{"compound": "chalcopyrite AgGaS2", "space_group": "I-42d", "system": "on the r2SCAN structure", "method": "G0W0@HSE06", "calculated least direct gap [eV]": 2.85, "expt.": "band gap 2.67 eV (powder, UV-visible diffuse reflectance)"}